Simulation summary

| Compound | Case | experiment | Functional | Theoretical band gap [eV] |
|---|---|---|---|---|
| 2H-GaP | (0001) in-plane biaxial strain of +1% | GaP (P63mc): band gap = 2.19 eV (nanostructure, film, 10 K, photoluminescence excitation) | HSE06@PBE | 1.85 |